Crystal & Space group & Case & expt. & Functional & Remark & Result \\
\hline
Cr3P & I-4 & +0.5% biaxial strain in the (001) plane & unstrained Cr3P (I-4): density = 6.51 g/cm³ (X-ray); unstrained Cr3P (tetragonal, I-4): a = 9.13, c = 4.56 Å & DFT (PBE) & doubtful & lattice constant a 9.134 Å; lattice constant c 4.472 Å; density 6.657 g/cm³; mean distance to the nearest neighbour 2.309 Å; shortest distance from Cr to its first shell of neighbours 2.308 Å; longest distance from Cr to its first shell of neighbours 2.913 Å \\
Li2NiW2O8 & P-1, #2 & - & ordered moment = 1.8 μB (for Ni, at 1.5 K, by neutron diffraction, on a powder) & mBJ & - & largest spin moment on one atom 1.814 μB \\
ordered Zr0.5Ti0.5Si2 & Amm2, #38 & - & - & DFT (PBE) & - & volume 15.6 Å³/atom \\
PbRu3O8 & C2/m, #12 & under uniaxial strain of -3% in the [001] direction & - & DFT (PBE) & - & volume 11.8 Å³/atom \\
ordered Sc0.5Al0.5N & I-42d, #122 & - & - & DFT (PBE) & - & calculated band gap 2.70 eV \\
Na4HgAs2 & R-3m, #166 & - & - & PET-OMat-S (machine-learned potential) & - & shear modulus (Hill average) 11.51 GPa; Young's modulus (Hill average) 29.17 GPa; elastic constant C11 40.22 GPa; elastic constant C12 10.10 GPa; elastic constant C13 7.71 GPa; elastic constant C33 57.66 GPa \\
Ta & Im-3m, #229 & +3% biaxial strain parallel to (110) & - & r2SCAN meta-GGA & doubtful & energy relative to the unstrained cell 24.18 meV/atom \\
KNaNiF4 & Fmm2, #42 & - & - & PBE+U & - & magnetic moment 0.00 μB/atom \\